Computed values

A (20-23)-oriented surface of hexagonal close-packed Lu was studied in r2SCAN+rVV10, where its work function φ equals 3.1 eV. In the lab, Lu (P63/mmc) shows a work function of 3.3 eV (experimental value quoted from Michaelson's 1977 compilation).
A (001)-oriented surface of Fe4BaCsAs4 in No. 123 was studied in r2SCAN meta-GGA, where its work function φ equals 0.8 eV.
The (100) surface of Mg2TiIr3 in Cmmm was studied in r2SCAN meta-GGA, where its work function φ equals 4.5 eV.
The (311) surface of Heusler Ni2NbGa in Fm-3m (no spin) was studied in r2SCAN meta-GGA, where its work function φ equals 4.5 eV.
Within r2SCAN meta-GGA, a (110)-oriented surface of CoSc in No. 221 (no spin) is found to have a work function φ of 3.9 eV.
Within r2SCAN+rVV10, a (105)-oriented surface of Ni2LuGe2 in No. 139 (no spin) is found to have a work function φ of 4.3 eV.
Within rev-vdW-DF2, a (010)-oriented surface of LaTe3 in No. 63 is found to have a work function φ of 5.2 eV. In experiments on LaTe3 (Cmcm), the work function is 4.7 eV (film, 20 nm, (010) face, Kelvin probe force microscopy immediately after exfoliation).
Within r2SCAN meta-GGA, a (110)-oriented surface of Al2Cu3Ba in No. 63 is found to have a work function φ of 2.8 eV.
A (001)-oriented surface of RuLaGe in No. 129 was studied in r2SCAN meta-GGA, where its work function φ equals 2.2 eV.
Within r2SCAN meta-GGA, a (112)-oriented surface of MgLaSi2 in No. 141 is found to have a work function φ of 3.6 eV.
A (110)-oriented surface of BiPd6Ca in No. 123 was studied in r2SCAN meta-GGA, where its work function φ equals 4.0 eV.
Within r2SCAN meta-GGA, a (102)-oriented surface of In3Pd12Ta in No. 139 is found to have a work function φ of 4.7 eV.
A (10-10)-oriented surface of InLu2 in No. 194 was studied in r2SCAN meta-GGA, where its work function φ equals 3.6 eV.
A (001)-oriented surface of Ni3Ca2Si2 in No. 51 (no spin) was studied in r2SCAN meta-GGA, where its work function φ equals 3.0 eV.
Within r2SCAN meta-GGA, a (010)-oriented surface of CrB-type CoTh (no spin) is found to have a work function φ of 2.7 eV.
A (001)-oriented surface of ZnHf2N in No. 63 was studied in r2SCAN meta-GGA, where its work function φ equals 3.5 eV.
The (150) surface of Zr3SnN in Cmcm was studied in r2SCAN meta-GGA, where its work function φ equals 3.5 eV.
Within r2SCAN meta-GGA, the (11-1) surface of PtIn in C2/m is found to have a work function φ of 4.3 eV.
Within r2SCAN meta-GGA, a (20-21)-oriented surface of RhRu3 in No. 194 is found to have a work function φ of 5.0 eV.
A (111)-oriented surface of Cd3AuPd4 in No. 47 was studied in r2SCAN meta-GGA, where its work function φ equals 4.5 eV.
A (0001)-oriented surface of Nb2CAs MAX phase was studied in r2SCAN meta-GGA, where its work function φ equals 5.4 eV.
Within r2SCAN meta-GGA, the (131) surface of Zr2HgIn3 in Cmmm is found to have a work function φ of 4.2 eV.
Within r2SCAN meta-GGA, a (100)-oriented surface of Nb in No. 229 is found to have a work function φ of 3.5 eV. Experiment gives it a work function of 4.18 eV ((100) face, field emission).
Within r2SCAN meta-GGA, a (001)-oriented surface of Cu4TlTe3 in No. 47 is found to have a work function φ of 3.7 eV.